Compound & Space group & System & Method & Remark & Result & measured \\
\hline
BaPtSn$_{3}$ & I4mm & - & r2SCAN & - & volume 27 Å³ per atom & - \\
K2InCrCl6 & R-3m & - & r²SCAN+U & - & energy of formation -1.6 eV per atom & - \\
copper(II) metasilicate (CuSiO$_{3}$) & Pnma & - & r2SCAN & - & volume 10 Å³ per atom & CuSiO3 (R-3): volume = 15.50 Å³/atom (diffraction) \\
La$_{3}$FeO$_{5}$ & Pm & - & r²SCAN+U & - & calculated least direct gap 1.02 eV & - \\
LuPdAu & I4mm & - & r2SCAN & - & volume 19 Å³ per atom & - \\
Co$_{8}$Al & I4/mmm & - & r2SCAN & - & net moment 1.5 μB per atom & - \\
AcCl2F & P63/mmc & - & r²SCAN+rVV10 & - & energy of formation -3.5 eV per atom & - \\
NiTa$_{2}$Se$_{4}$ & P$\bar{3}$m1 & - & r²SCAN+rVV10 & - & largest atomic moment 0.95 μB; magnetisation 0.00 T; size of the spin polarisation at Fermi level 0.0 %; lead of parallel spins over the best other order -1 meV per magnetic atom & - \\
erbium trihydroxide (Er(OH)$_{3}$) & P6$_{3}$/m & - & r2SCAN & 4f moments left out & net moment 0.0 μB per atom & - \\
Hg2CdSe2Cl2 & P1 & no spin & PBE & - & density 5.82 g/cm³; cohesive energy 1.91 eV/atom & - \\
LaOs$_{2}$P$_{2}$ & P4/nmm & - & r2SCAN & - & energy of formation -0.8 eV per atom & - \\
Tl2LuYTe4 & I-42m & - & r²SCAN+rVV10 & - & calculated band gap 1.4 eV & - \\
Mn$_{2}$Rh$_{4}$GaGe & P4/nmm & - & r2SCAN & - & calculated band gap 0.0 eV & - \\
U$_{5}$Si$_{2}$PO & Cmcm & - & r2SCAN & - & largest atomic moment 2.02 μB; magnetisation 0.18 T; size of the spin polarisation at Fermi level 19 % & - \\
Mn2OsBe3 & P63/mmc & - & r2SCAN & - & volume 11 Å³ per atom & - \\
NiMnS2 & P-3m1 & - & r2SCAN & - & energy of formation -0.7 eV per atom & - \\
TiTc2O6 & P42/mnm & - & r2SCAN & - & net moment 0.0 μB per atom & - \\
CsCuZnSe2 & I-4m2 & - & HSE06 & - & net moment 0.0 μB per atom & - \\
LiMnCl$_{3}$ & P6$_{3}$22 & - & r²SCAN+U & - & net moment 0.0 μB per atom & - \\
Bi$_{11}$Sb & Cm & - & r²SCAN+D4 & - & density 9.41 g/cm³; energy above competing phases 3 meV/atom; states at Fermi level 0.06 per eV per atom & - \\
rutile-type vanadium difluoride & - & - & r²SCAN+U & - & largest atomic moment 2.28 μB; magnetisation 0.00 T; lead of parallel spins over the best other order -4.2 meV per magnetic atom & - \\
(S$_{4}$)(PF$_{6}$)$_{2}$ & C2/m & - & r²SCAN+D4 & - & density 2.63 g/cm³; energy above competing phases 7 meV/atom & - \\
Cs$_{2}$ThCl$_{6}$ & Fm$\bar{3}$m & - & the Bethe-Salpeter equation (on r²SCAN's bands) & - & binding energy of the lowest singlet exciton by the Bethe-Salpeter equation 2.148 eV; height of the first bright exciton above the lowest singlet 366 meV; separation of the lowest singlet from the first that isn't dark 366 meV; total oscillator strength of the first bright exciton 0.80 per nm³; best-polarised oscillator strength of the first bright exciton 0.8 per nm³; height of the lowest singlet exciton above the lowest triplet 186.5 meV & - \\
manganous chloride (MnCl$_{2}$) & Pnnm & - & r²SCAN+U & - & mean altermagnetic splitting 0.091 eV; lead of the best altermagnetic order over the best other 13.1 meV per magnetic atom & - \\